First-principles data

At the r²SCAN level, PbP2O6 (C2/m) shows an E_form of -1.94 eV/atom. According to PET-OMat-S (machine-learned potential), Sr3FeCu2O6 (C2/m) (cell parameters taken from Ca3FeCu2O6) has a lowest zone-centre optic mode frequency (negative when imaginary) of 115.7 1/cm. At the HSE06 level, InGa2P3 (P6_3mc) shows a computed bandgap energy of 1.73 eV. According to r²SCAN, Cu2ZnCl4 (P-42m) has a lattice constant a of 5.352 Å, a c lattice constant of 5.243 Å, a ρ of 3.696 g/cc and an average nearest-neighbor distance ⟨d_NN⟩ of 2.294 Å. At the r²SCAN level, VAl2 (P6/mmm) shows a ρ of 4.010 g/cc, an average nearest-neighbor distance ⟨d_NN⟩ of 2.558 Å, a lattice constant a of 4.348 Å, a c lattice constant of 2.653 Å and a mean bond length between the V site and its 14 nearest neighbours of 2.813 Å. At the PBEsol level, Hg2GeSiAs4 (I-42m) shows an E_form of 0.08 eV/atom. According to LDA, Cs3Cu3As2 (R-3m) has an average volume per atom of 27.7 Å^3/atom. According to r²SCAN, BaAg2SnS4 (I222) (-3.6% [010] uniaxial strain, lateral dimensions fixed) has a computed min. direct gap of 1.222 eV. At the r²SCAN level, Ta4AlGe (I422) shows a lattice constant a of 6.283 Å, a c lattice constant of 5.120 Å, a ρ of 13.53 g/cc and an average nearest-neighbor distance ⟨d_NN⟩ of 2.646 Å. According to SevenNet-l3i5+D3(BJ) (machine-learned potential), BaCa3S4 (P4/mmm) (remark: without LO-TO splitting) has a highest phonon wavenumber at q = 0 (without LO–TO splitting) of 286 1/cm. At the SevenNet-0 (machine-learned potential) level, KHI2 (R-3m) (remark: doubtful: it relaxed to a cell whose proportions differ from the given one's by over 8%) shows a K_0 of 6 GPa. According to mBEEF, Cs4Sr4P2BiAs (I4mm) has a hole effective mass m_h* harmonically averaged over directions of 1.100 m₀ and a ΔE_mix vs. P4mm Cs2Sr2PAs and P4mm Cs2Sr2PBi of 1.785 meV/atom. According to DD-r2SCANH, CdSiAsP (I2_12_12_1) has a computed min. direct gap of 1.940 eV. According to r²SCAN, Cu3Au-type TiPt3 (-1% uniaxial deformation along [111]) (remark: without LO-TO splitting) has a highest phonon wavenumber at q = 0 (without LO–TO splitting) of 176 1/cm. At the PBEsol level, AlBP2 (P-4m2) shows a computed min. direct gap of 0.588 eV. In experiments on CuGaSe2 (I-42d), the highest zone-centre phonon is 257 cm⁻¹ (polarised infrared reflectivity). At the PET-OMAD-S (machine-learned potential) level, chalcopyrite CuGaSe2 (I-42d) (remark: without LO-TO splitting) shows a highest phonon wavenumber at q = 0 (without LO–TO splitting) of 239 1/cm. According to PBEsol, TiV2CN2 (P3m1) (on the lattice of TiW2CN2) (remark: without LO-TO splitting) has a highest phonon wavenumber at q = 0 (without LO–TO splitting) of 567 1/cm. At the rVV10 level, Pb2CdO2I2 (C2/m) shows a K_0 of 34 GPa. At the PET-MAD-S 1.6 (machine-learned potential) level, Sc3S4 (I4/mmm) (-1.6% biaxial strain in the (100) plane) shows an E_strained − E_unstrained of 6.966 meV/atom and an average in-plane normal stress (+ tensile, − compressive) of -3.644 GPa. At the PBEsol level, Zr6GaSi (Pm-3) (on the lattice of Nb6GaSi) shows an e-ph coupling constant of 1.084 and an electron MFP at room temperature of 1.634 nm. According to PBEsol, Ni3PdTl8 (Pm-3m) (remark: without LO-TO splitting) has a highest phonon wavenumber at q = 0 (without LO–TO splitting) of 149 1/cm. According to r²SCAN, CdInGaSe2Te2 (C2) (remark: without LO-TO splitting) has a highest phonon wavenumber at q = 0 (without LO–TO splitting) of 237 1/cm. At the MACE-MPA-0 (machine-learned potential) level, MgHg6Se5Te2 (R3m) shows a K_0 of 38 GPa. According to PBEsol, CaB2HfO6 (R-3c) has a computed min. direct gap of 5.082 eV. According to BEEF-vdW, LaLiSTe (R-3m) has a lowest zone-centre optic mode frequency (negative when imaginary) of -147.0 1/cm. At the r²SCAN level, Ti2Ag (I4/mmm) (-1.5% uniaxial strain along [001], other dimensions held) shows a computed bandgap energy of 0.00 eV. According to PBEsol+D3(BJ), In2Te2BrI (Cm) (remark: doubtful: it includes the strain energy of another functional's geometry) has an E_form of -0.50 eV/atom. According to LDA, MoPt (Pmma) (-2.4% biaxial strain parallel to (010)) has a mean density of states in a window of roughly ±0.2 eV centred on E_F of 0.785 states/eV per atom, an avg. Fermi velocity v_F of 3.445 10⁵ m/s, an E_strained − E_unstrained of 34.93 meV/atom and an average in-plane normal stress (+ tensile, − compressive) of -15.75 GPa. At the GFN1-xTB (tight binding) level, Si4GeSn3 (Pmm2) (-0.8% biaxial strain parallel to (010)) shows a lowest zone-centre optic mode frequency (negative when imaginary) of 28.09 1/cm. At the SevenNet-l3i5 (machine-learned potential) level, MgCdSn2As4 (I-4) shows a VRH shear modulus G of 16.64 GPa, a Hill-averaged Young's modulus of 44.69 GPa, an elastic stiffness coefficient c11 of 64.20 GPa, an elastic stiffness coefficient c12 of 40.45 GPa, an elastic stiffness coefficient c13 of 38.57 GPa and an elastic stiffness coefficient c33 of 62.48 GPa. At the MACE-MPA-0 (machine-learned potential) level, CaPdAl6 (P4/mmm) shows an elastic stiffness coefficient c44 of 39.39 GPa, a ν (Hill average) of 0.299, a longitudinal wave velocity of the polycrystalline aggregate of 6.067 km s⁻¹, a polycrystalline transverse sound velocity of 3.249 km s⁻¹ and a Debye temperature derived from elastic moduli of 401.7 K. At the r2SCAN+SOC level, orthorhombic WSnO4 (+0.75% biaxial strain parallel to (100)) shows an E_strained − E_unstrained of 0.918 meV/atom and an average in-plane normal stress (+ tensile, − compressive) of 1.395 GPa.